DFT results

## ordered Si0.5Ge0.5 (P63mc, #186), initialized in the P63mc phase
GW (G0W0 from PBE) results
calculated lowest direct bandgap: 0.826 eV

## Cd2ZnSe3 (I-4m2, #119), biaxially strained by +3% in the (001) plane
HSE06@PBE results
calculated lowest direct bandgap: 1.437 eV
measured: unstrained Cd2ZnSe3 (alloy, P63mc): band gap = 1.99 eV (295 K, photoluminescence)

## cubic BAs (F-43m, #216)
GW (G0W0 from PBE) results
calculated lowest direct bandgap: 4.117 eV
measured: smallest direct gap = 4.12 eV (298 K, ellipsometry)

## Al3P2Sb (P3m1)
rSCAN results
calculated lowest direct bandgap: 1.065 eV

## Cs2Te (Fdd2)
DFT (PBE) results
calculated lowest direct bandgap: 2.199 eV
measured: Cs2Te (Pnma): band gap = 3.3 eV

## ordered Sc0.75Al0.25N (P-43m, #215)
HSE06 hybrid DFT results
calculated lowest direct bandgap: 3.764 eV

## LiHS (Pmc21, #26)
HSE06@PBE results
calculated lowest direct bandgap: 4.619 eV

## Li2CuSb (F-43m, #216)
HSE06 hybrid DFT results
calculated lowest direct bandgap: 2.036 eV